Calculated properties

Q: What does rVV10 give for C5H4N2O3S2 (P-1) (-1.2% biaxial strain in the (001) plane) (remark: doubtful: the cell isn't fully relaxed)?
A: The V/N is 10.8 Å³/atom.
In the lab, unstrained C5H4N2O3S2 (P-1) shows a volume of 11.38 Å³/atom (293 K, diffraction).

Task: estimate the SevenNet-l3i5 (machine-learned potential) result for delafossite CuScO2 (R-3m).
Answer: stiffness matrix element C44 17.36 GPa, νH 0.362, aggregate compressional wave velocity VP 6.387 km/s, isotropic aggregate VS 2.972 km/s and ΘD (elastic) 423.4 K

Task: estimate the r²SCAN+rVV10 result for orthorhombic Cu4AgGa (Cmmm, no. 65).
Answer: V/N 12.8 Å³/atom

Q: What does PBEsol give for rhombohedral V2CrMn3 (R-3m, no. 166)?
A: The V/N is 11.6 Å³/atom.

Q: What does PET-OMat-S (machine-learned potential) give for tetragonal RhPdIn2 (P4/mmm, no. 123) (relaxed from P4/mmm polymorph 1)?
A: The stiffness matrix element C44 is 57.42 GPa, the νH is 0.389, the aggregate compressional wave velocity VP is 3.990 km/s, the isotropic aggregate VS is 1.704 km/s and the ΘD (elastic) is 220.8 K.

Q: What does HSE06 give for tetragonal ordered Mg0.25Hg0.5Zn0.25Te (P-4m2, no. 115) ([001] axis strained uniaxially by -1%)?
A: The average transverse strain is 0.385 %.

Task: estimate the HSE06 result for triclinic AgAu3Hg4S4 (P-1, no. 2) (biaxial ε∥ = +1.5%, (100) plane).
Answer: maximum first-shell bond length around mercury 2.624 Å and lattice strain perpendicular to the (100) planes -0.971 %

Q: What does r²SCAN+D3(BJ) give for C4H9N7 (P21/m) (at 6 GPa)?
A: The unit cell dimension a is 6.604 Å, the lattice parameter b is 5.827 Å, the unit cell dimension c is 7.390 Å, the calculated density is 1.813 g/cc, the average distance from each atom to its closest neighbor is 1.128 Å and the shortest H–neighbor distance in the first coordination shell is 1.017 Å.
In the lab, C4H9N7 (P21/m) shows a = 7.004, b = 7.018, c = 7.719 Å (single crystal, 273.15 K, single-crystal X-ray diffraction, on the paper's own axes).

Q: What does PBEsol give for Nb3Si5C8 (P3m1) (at 9 GPa)?
A: The near-Fermi-level density of states (DOS, window half-width ≈ 0.4 eV) is 0.353 states/eV per atom.

Q: What does r2SCAN give for orthorhombic Hf3NbO8 (Cmmm, no. 65) ([001] axis strained uniaxially by -1%) (remark: doubtful: a missing or small moment may come from starting with too little spin, or none)?
A: The near-Fermi-level density of states (DOS, window half-width ≈ 0.4 eV) is 0.410 states/eV per atom.

Q: What does r2SCAN give for monoclinic NbAs2 (C2/m, no. 12) (biaxial ε∥ = +2.4%, (001) plane)?
A: The maximum first-shell bond length around niobium is 3.497 Å and the lattice strain perpendicular to the (001) planes is -1.447 %.

Q: What does SevenNet-l3i5 (machine-learned potential) give for chalcopyrite CuAlSe2 (I-42d, no. 122) ([001] axis strained uniaxially by -0.5%)?
A: The V/N is 22.2 Å³/atom.
When unstrained CuAlSe2 (I-42d) is measured, the volume is 21.54 Å³/atom (diffraction).

Q: What does B3LYP give for beta-GaSe (P63/mmc) (+1% uniaxial strain along [0001], other dimensions held)?
A: The onset of the high-absorption region (α ≥ 10/μm) is 3.855 eV, the reflectance R at λ = 589 nm is 21.79 %, the refractive index at 589 nm is 2.751, the k at 589 nm is 0.000, the refractive index at 193 nm is 1.986 and the k at 193 nm is 2.116.
When unstrained GaSe (phase not stated) is measured, the refractive index is 3 (at 514 nm).

Task: estimate the LDA+U result for monoclinic RuCu2O2F4 (C2/m, no. 12) (in the unit cell of RuAg2O2F4).
Answer: calculated band gap 0.45 eV

Q: What does r2SCAN give for Rh3Ni7 (C2/m)?
A: The near-Fermi-level density of states (DOS, window half-width ≈ 0.2 eV) is 1.135 states/eV per atom, the spin polarization near the Fermi level is -65.31 % and the largest on-site spin moment is 0.878 Bohr magnetons.

Q: What does GLLB-SC give for trigonal Hf3Pt2S7Se3 (P3m1, no. 156)?
A: The hole effective mass mh* harmonically averaged over directions is 0.286 m₀.

Task: estimate the PBEsol result for tetragonal ZrIr2Pt (P4/mmm, no. 123).
Answer: V/N 15.4 Å³/atom

Q: What does PBEsol give for tetragonal VPd6In (P4/mmm, no. 123) (external pressure of 5 GPa)?
A: The near-Fermi-level density of states (DOS, window half-width ≈ 0.2 eV) is 0.544 states/eV per atom, the spin polarization near the Fermi level is 19.64 % and the largest on-site spin moment is 0.146 Bohr magnetons.

Q: What does MACE-MPA-0 (machine-learned potential) give for rhombohedral Fe3Co2Al3 (R3m, no. 160) (external pressure of 3 GPa)?
A: The V/N is 11.6 Å³/atom.

Task: estimate the PET-OMAD-S+D3(BJ) (machine-learned potential) result for tetragonal CsHBr2 (I4/mcm, no. 140) ([110], [001] shear strain component = +0.75%).
Answer: energy difference ΔE with respect to the unstrained lattice 0.033 meV per atom and τ_shear 0.047 GPa

Task: estimate the r²SCAN+rVV10 result for monoclinic Na2InNiF8 (P2/m, no. 10) (remark: doubtful).
Answer: hole effective mass mh* harmonically averaged over directions 5.817 m₀

Task: estimate the HSE06 result for monoclinic BaSiP2O8 (C2/m, no. 12) (biaxial ε∥ = -0.8%, (001) plane).
Answer: unit cell dimension a 7.903 Å, lattice parameter b 4.914 Å, unit cell dimension c 7.695 Å, calculated density 3.961 g/cc, average distance from each atom to its closest neighbor 1.640 Å and shortest Ba–neighbor distance in the first coordination shell 2.757 Å

Task: estimate the SevenNet-0+D3(BJ) (machine-learned potential) result for monoclinic ordered Ga0.75Al0.25N (Cm, no. 8).
Answer: V/N 11.2 Å³/atom

Q: What does PBEsol give for cubic MnCr4Al (F-43m, no. 216)?
A: The V/N is 11.9 Å³/atom.

Q: What does r2SCAN give for monoclinic C22H18N2O2S4 (P21/c, no. 14)?
A: The calculated band gap is 1.49 eV.

Task: estimate the PBEsol result for tetragonal Y4AuZn (P4/mmm, no. 123).
Answer: formation energy per atom -0.38 eV per atom

Task: estimate the rVV10 result for orthorhombic TiP4 (Cmmm, no. 65).
Answer: near-Fermi-level density of states (DOS, window half-width ≈ 0.4 eV) 0.472 states/eV per atom, Hill shear modulus 63.91 GPa, Young's modulus (Voigt–Reuss–Hill average) 156.8 GPa, max. Γ phonon freq. (computed cell) 398.1 cm-1 and νH 0.227

Task: estimate the r2SCAN result for monoclinic Co2Pt2Ni3 (Cm, no. 8).
Answer: formation energy per atom -0.10 eV per atom

Task: estimate the r2SCAN result for Cu4In4Se7S (Imm2) (-3.6% uniaxial strain along [010], other dimensions held).
Answer: energy difference ΔE with respect to the unstrained lattice 11.21 meV per atom and uniaxial stress (tension positive) -4.048 GPa

Task: estimate the DD-r²SCANH result for rhombohedral Ba3Sc4O9 (R-3, no. 148).
Answer: calculated lowest direct bandgap 6.154 eV

Task: estimate the r2SCAN result for tetragonal Y2FeAu (P4/mmm, no. 123) (biaxially strained by +1.5% in the (001) plane, cell otherwise fixed) (remark: doubtful).
Answer: net magnetic moment μ 0.51 Bohr magnetons per atom

Task: estimate the r2SCAN result for Sr2PtAuGa12 (I4/mmm) (+3% biaxial strain in the (100) plane).
Answer: calculated band gap 0.00 eV